Calculated properties

compound, space group, method, remark, atomic volume [Å³/atom], measured
orthorhombic CsSmCdSe3, Cmcm, HSE06 hybrid DFT, -, 33, "volume = 31.66 Å³/atom (153 K, diffraction)"
cooperite (platinum monosulfide), -, "PET-MAD (a learned potential that was trained on r2SCAN), at its own relaxed structure and not DFT's", -, 19, volume = 18.36 Å³/atom (diffraction)
tetragonal neodymium ditelluride, P4/nmm, B3LYP, -, 32, volume = 29.30 Å³/atom (diffraction)
TiBe12, I4/mmm, revPBE, -, 9, -
n = 2 Ruddlesden–Popper Sr3Ti2O7, -, rVV10, -, 13, volume = 12.92 Å³/atom (diffraction)
monoclinic Na2ZnGe2S6, Cc, DFT (PBEsol), -, 23, "volume = 22.68 Å³/atom (293 K, diffraction)"
tetragonal Cs2Ag2TiS4, P42/mcm, HSE06 hybrid DFT, -, 29, "volume = 27.35 Å³/atom (153 K, diffraction)"
tetragonal Tl6SI4, P4/mnc, RPBE, it relaxed far from the starting structure, 50, "volume = 36.69 Å³/atom (293 K, diffraction)"
wurtzite indium(III) nitride, P63mc, "MACE-MPA-0 (a learned potential that was trained on PBE), at its own relaxed structure and not DFT's", -, 16, volume = 15.39 Å³/atom (diffraction)
orthorhombic BT4, Pmmn, RPBE, -, 13, -
orthorhombic gadolinium monosilicide, Pnma, vdW-DF2, -, 24, volume = 22.12 Å³/atom (diffraction)
ZnB12O14(OH)10, P21/c, BEEF-vdW, -, 9, "volume = 8.94 Å³/atom (296 K, diffraction)"
Heusler Co2FeSi, -, HSE06 hybrid DFT, -, 11, -
L12 FePt3, Pm-3m, HSE06 hybrid DFT, -, 15, volume = 14.42 Å³/atom (diffraction)
tetragonal lanthanum oxide bromide, P4/nmm, revPBE, it relaxed far from the starting structure, 31, volume = 21.31 Å³/atom (diffraction)
AlB2-type manganese diboride, -, r2SCANh, -, 8, volume = 7.93 Å³/atom (diffraction)
ε-Cu3Sn, Cmcm, DFT-LDA, -, 13, "volume = 14.29 Å³/atom (293 K, diffraction)"
orthorhombic La3CuO2S3, Pnma, rev-vdW-DF2, -, 19, volume = 19.20 Å³/atom (diffraction)
antifluorite Mg2Sn, Fm-3m, r2SCAN0, -, 25, volume = 25.80 Å³/atom (diffraction)
monoclinic bismuth manganese trioxide, C2/c, DFT (PBE), -, 12, -
Ta4AlC3 MAX phase, -, r2SCAN+rVV10, -, 13, "volume = 12.64 Å³/atom (293 K, diffraction)"
tetragonal yttrium nickel borocarbide, I4/mmm, r2SCAN+D4, -, 11, -
orthorhombic vanadium(III) oxide chloride, Pmmn, r2SCAN+rVV10, -, 16, volume = 16.44 Å³/atom (diffraction)
chalcopyrite AgGaSe2, I-42d, rev-vdW-DF2, -, 25, volume = 24.42 Å³/atom (diffraction)